Simulation summary

Ag2KPS4 (I-42m, no. 121) / DFT-PBEsol / volume: 21.9 A^3/atom; vs experiment: volume 22.56 Å³/atom (diffraction)